According to DFT-HSE06, Li2PaTe3 [No. 12] has a theoretical min. direct gap of 1.93 eV.
According to DFT-HSE06, Ba3BiAs [P21/c] has a theoretical min. direct gap of 1.01 eV, a theoretical E_g (with SOC) of 0.84 eV and a theoretical lowest direct bandgap including spin-orbit interaction of 0.93 eV.
According to DFT-HSE06, Rb2Pb2Ge2O7 [No. 164] has a theoretical min. direct gap of 4.46 eV, a theoretical E_g (with SOC) of 4.21 eV and a theoretical lowest direct bandgap including spin-orbit interaction of 4.39 eV.
According to DFT-HSE06, KZn4AsP2 [No. 166] has a theoretical min. direct gap of 1.36 eV and a theoretical E_g (with SOC) of 1.13 eV.
At the DFT-HSE06 level, Sr2N2Br [No. 15] shows a theoretical min. direct gap of 1.16 eV.
According to DFT-HSE06, CsScSiS4 [No. 11] has a theoretical min. direct gap of 3.05 eV and a theoretical E_g (with SOC) of 3.00 eV.
Experiment gives SiO2 (P42/mnm) an optical gap of 8.75 eV (single crystal, 290 K, optical absorption threshold). Experiment gives SiO2 (amorphous, fused silica) a band gap of 9.0 eV (298 K). At the DFT-HSE06 level, SiO2 [C2/c] shows a theoretical min. direct gap of 7.48 eV and a theoretical E_g (with SOC) of 7.43 eV.
At the DFT-HSE06 level, KReO2F4 [P-421m] shows a theoretical min. direct gap of 5.09 eV, a theoretical E_g (with SOC) of 4.97 eV and a theoretical lowest direct bandgap including spin-orbit interaction of 4.97 eV.
According to DFT-HSE06, Cs2TlScF6 [No. 225] has a theoretical min. direct gap of 6.60 eV, a theoretical E_g (with SOC) of 5.95 eV and a theoretical lowest direct bandgap including spin-orbit interaction of 6.02 eV.
At the DFT-HSE06 level, ordered SrTe0.25S0.75 [No. 166] shows a theoretical min. direct gap of 2.90 eV, a theoretical E_g (with SOC) of 1.98 eV and a theoretical lowest direct bandgap including spin-orbit interaction of 2.84 eV.
According to DFT-HSE06, ZrTiSe4 [C2/m] has a theoretical min. direct gap of 0.46 eV, a theoretical E_g (with SOC) of 0.27 eV and a theoretical lowest direct bandgap including spin-orbit interaction of 0.29 eV.
According to DFT-HSE06, KCuPu2S4 [No. 63] has a theoretical min. direct gap of 1.45 eV.
According to DFT-HSE06, Sr2InIrO6 [No. 12] has a theoretical min. direct gap of 1.42 eV.
At the DFT-HSE06 level, HfAs2O7 [No. 15] shows a theoretical min. direct gap of 6.01 eV, a theoretical E_g (with SOC) of 6.01 eV and a theoretical lowest direct bandgap including spin-orbit interaction of 6.01 eV.
According to r2SCAN+U, LiFeAlF6 [P42nm] has a theoretical min. direct gap of 3.63 eV.
According to GW (G0W0@r2SCAN), KMnCl3 [No. 127] has a theoretical min. direct gap of 6.33 eV, a theoretical E_g (with SOC) of 6.28 eV, a VBM quasiparticle weight Z of 0.73 and a QP renormalization factor Z_CBM of 0.82.
According to DFT-HSE06, SrLuSi4N7 [P63mc] has a theoretical min. direct gap of 4.48 eV and a theoretical E_g (with SOC) of 4.31 eV.
Measurements on Rb2Cu2TiS4 (P42/mcm) find a band gap of 2.19 eV (optical absorption). According to DFT-HSE06, Rb2Cu2TiS4 [No. 132] has a theoretical min. direct gap of 3.00 eV and a theoretical E_g (with SOC) of 2.63 eV.
According to DFT-r2SCAN, LiRaYO3 [No. 63] has a theoretical min. direct gap of 3.89 eV and a theoretical E_g (with SOC) of 3.68 eV.
According to DFT-HSE06, La2OSeF2 [No. 166] has a theoretical min. direct gap of 4.01 eV, a theoretical E_g (with SOC) of 3.63 eV and a theoretical lowest direct bandgap including spin-orbit interaction of 3.87 eV.
At the DFT-HSE06 level, Ra3PuSe7 [No. 44] shows a theoretical min. direct gap of 1.40 eV.
At the r2SCAN+U+rVV10 level, TlAg2MoBr8 [P-1] shows a theoretical min. direct gap of 0.78 eV and a theoretical E_g (with SOC) of 0.65 eV.
When Ce2O3 (P-3m1) is measured, the optical gap is 2.4 eV (at an unstated temperature, on a single crystal). According to DFT-HSE06, Ce2O3 [Ia-3] has a theoretical min. direct gap of 2.40 eV.
According to DFT-HSE06, C20H16N4O4 [P-1] has a theoretical min. direct gap of 3.03 eV and a theoretical E_g (with SOC) of 2.97 eV.